Simulation summary

| Crystal | Space group | Theory | Remark | Result | experiment |
|---|---|---|---|---|---|
| La₂O₂S (0001)/Sc₂O₂S (0001) heterojunction, lattice match 2 | - | r2SCAN+rVV10 with HSE06 band edges | - | valence band offset of the film with respect to the substrate -0.670 eV; conduction band offset of the film with respect to the substrate 0.169 eV | - |
| silica (SiO₂) | Pna2₁ | HSE06 hybrid DFT | - | calculated E_g (direct) 7.62 eV | SiO2 (P42/mnm): optical gap = 8.75 eV (single crystal, 290 K, optical absorption threshold) |
| Y₃Si₅ on top of ZnS (001) | - | r2SCAN with HSE06 band edges | this method failed a lab check: a barrier's change between two contacts on one III–V crystal; this method failed a lab check: a barrier's change between two nitrides or other such compounds on Si or Ge | φ_Bn 0.468 eV; φ_Bp 2.89 eV | - |
| LiCoO₂ (101̄4)/CdTe (110) heterojunction | - | r2SCAN+rVV10 with HSE06 band edges | - | valence band offset of the film with respect to the substrate -1.08 eV; conduction band offset of the film with respect to the substrate 1.88 eV | - |
| NiSi₂ (110)/AlP (110) | - | r2SCAN+rVV10 with HSE06 band edges | this method failed a lab check: a barrier's change between two metals on one substrate | φ_Bn 0.512 eV; φ_Bp 1.75 eV | - |
| Ta (110)–C-terminated Ti₃AlC (001) interface | - | r2SCAN+rVV10 | - | ideal work of separation (W_sep) 4.28 J/m^2; work of adhesion W_ad (at most 2γ_metal) 4.28 J/m^2; contact angle θ 60.1 degrees; interlayer distance at the interface 1.71 Å | - |
| Ti on top of InP (110) | - | r2SCAN meta-GGA | - | interfacial energy -1.48 J/m^2 | - |
| GaP₁₋ₓSbₓ (x = 0.5625)/AlP heterostructure grown on GaAs(001) | - | HSE06+SOC | - | conduction band offset of the second layer with respect to the first layer -0.643 eV; valence band offset of the first layer with respect to the second layer 1.46 eV; calculated band gap of the first layer 1.07 eV; calculated band gap of the second layer 1.89 eV | - |